DFT results

1. Sr2ScAuO6 (space group Fm-3m, cubic), under 9 GPa pressure: r²SCAN atomic volume 12.4 Å³/atom
2. Y2GaAl4Si (space group Amm2, orthorhombic), +0.75% (001) biaxial strain: LDA density of states N(E) averaged over approximately EF ± 0.2 eV 0.257 states/eV per atom
3. PdPt2Sb2 (space group R-3m, rhombohedral): SG4 density of states N(E) averaged over approximately EF ± 0.2 eV 0.363 states/eV per atom
4. Si4CN3 (space group Cmmm): MS0 enthalpy of formation 0.56 eV/atom
5. C3H6NSb (space group C2/c, monoclinic), under 2 GPa pressure: LDA calculated direct gap Eg,dir 3.361 eV
6. MnFe3Ni12 (space group P4/mmm): PBEsol density of states N(E) averaged over approximately EF ± 0.4 eV 0.841 states/eV per atom, near-EF spin polarization -38.36 %, maximum local spin moment 3.216 Bohr magnetons
7. Nb2W2CN2 (space group P1, triclinic): PET-MAD-S 1.6 (machine-learned potential) atomic volume 11.6 Å³/atom
8. In3AlGa2As3Sb3 (space group P31m, trigonal): r2SCANh calculated VBM–CBM gap 0.60 eV
9. Ga2B4N5Sb (space group P3m1): HSE06 calculated VBM–CBM gap 0.00 eV
10. Ta3Ni (space group Pm-3n, cubic): MS-B86bl atomic volume 16.1 Å³/atom
11. Sc4SbTe3 (space group P2/c, monoclinic): MACE-MPA-0 (machine-learned potential) enthalpy of formation -1.10 eV/atom
12. MgCd2Te3 (space group Cc): r²SCAN atomic volume 34.7 Å³/atom
13. NpSe (space group Fm-3m, cubic): LDA bulk modulus K 95 GPa [observed: bulk modulus 60 GPa]
14. LiInGeSe4 (space group I-4, tetragonal): GAM enthalpy of formation -0.51 eV/atom
15. LiLa2TaO6 (space group P21/c), at 3 GPa: r2SCAN+D3(BJ)-ATM (remark: doubtful) mh* (harmonic average over directions) 1.470 m₀
16. SrRhPdO6 (space group P312): vdW-DF-cx density of states N(E) averaged over approximately EF ± 0.2 eV 1.230 states/eV per atom, maximum local spin moment 0.000 Bohr magnetons
17. akimotoite (MgSiO3), -1.5% (11-20) biaxial strain: rigid-ion Morse (force field) energy difference ΔE with respect to the unstrained lattice 4.289 meV per atom, mean biaxial stress (tension positive) -5.156 GPa
18. Zr6CuTe2 (space group P-62m): PET-MAD-S 1.6 (machine-learned potential) G_VRH 57.49 GPa, isotropic Young's modulus in the Voigt–Reuss–Hill (VRH) scheme 147.4 GPa, elastic stiffness constant C11 184.6 GPa, elastic stiffness constant C12 71.34 GPa, elastic stiffness constant C13 82.56 GPa, elastic stiffness constant C33 174.5 GPa
19. LaAuInGa2 (space group Imm2, orthorhombic): r²SCAN enthalpy of formation -0.69 eV/atom
20. MgCa (space group Pm-3m, cubic): BLYP enthalpy of formation -0.12 eV/atom
21. MoZrSeTe3 (space group P3m1, trigonal), +0.75% shear, axes [11-20] and [0001]: r2SCAN+rVV10 mean nearest-neighbour distance 2.745 Å, minimum distance from Se to its nearest neighbors 2.660 Å, maximum first-shell bond length around selenium 2.669 Å
22. RbMoTeO6 (space group P-31c, trigonal): PBEsol+DMFT maximum long-time d-shell magnetic moment in the paramagnetic phase 0.403 Bohr magnetons, largest instantaneous d-shell moment m_inst 1.595 Bohr magnetons, m*/m_band 1.666
23. PbCdS2 (space group P3m1), on the lattice of PbCdSe2: r²SCAN (remark: doubtful: a control may not isolate what it is meant to, or may not be quite as described) calculated direct gap Eg,dir 1.865 eV
24. Fr8Pd4Bi3Sb (space group Imm2, orthorhombic): PET-MAD-S 1.6 (machine-learned potential) bulk modulus K 19 GPa